DFT results

Task: estimate the r²SCAN result for Ge2 O8 Si1 Zr1 in P2/m, no. 10.
Answer: cell volume per atom 9.9 Å3/atom

Task: estimate the PBE+U result for Ag1 O4 Rb2 V1 in Cmc21, no. 36.
Answer: cell volume per atom 20.1 Å3/atom

Q: What does GGA-PBE give for As1 In3 P1 Sb1 in P3m1, no. 156?
A: The cell volume per atom is 30.5 Å3/atom.

Task: estimate the r²SCAN result for As3 Ga3 In4 Sb4 in Cm, no. 8 (pressurized to 3 GPa).
Answer: cell volume per atom 28.0 Å3/atom

Task: estimate the rigid-ion Morse (force field) result for cubic SrTiO3 in Pm-3m (at 4 GPa).
Answer: cell volume per atom 11.8 Å3/atom
Measurements on SrTiO3 (Pm-3m) at ambient pressure find a volume of 11.91 Å³/atom (diffraction).

Q: What does GGA-PBE give for Ca1 Mn1 Te2 in C2/m, no. 12 (-1.5% [010] uniaxial strain)?
A: The cell volume per atom is 28.3 Å3/atom.

Q: What does GGA-PBEsol give for ordered Sc0.2Ga0.4Al0.4N in R3m, no. 160?
A: The cell volume per atom is 11.6 Å3/atom.

Q: What does Stillinger-Weber (force field) give for ordered ZnS0.5Se0.5 in P3m1, no. 156?
A: The cell volume per atom is 21.3 Å3/atom.